Simulation summary

According to PET-OMat-S (machine-learned potential), ordered Mg0.5Zn0.5O (#166) ([11-20] axis strained uniaxially by -1.5%) has a volume of 9.9 Å³/atom.
At the DFT (PBE) level, Sn5Si9 (tin silicide) (#160) ([11-20] axis strained uniaxially by +1.2%) shows a volume of 25.8 Å³/atom.
According to DFT (PBEsol), lanthanum aluminum germanide (#109) has a volume of 22.8 Å³/atom. When LaAlGe (I41md) is measured, the volume is 23.23 Å³/atom (diffraction).
According to DFT (PBEsol), Ca2LaTaO6 (calcium lanthanum tantalum oxide) (#25) (P = 2 GPa) has a volume of 16.2 Å³/atom.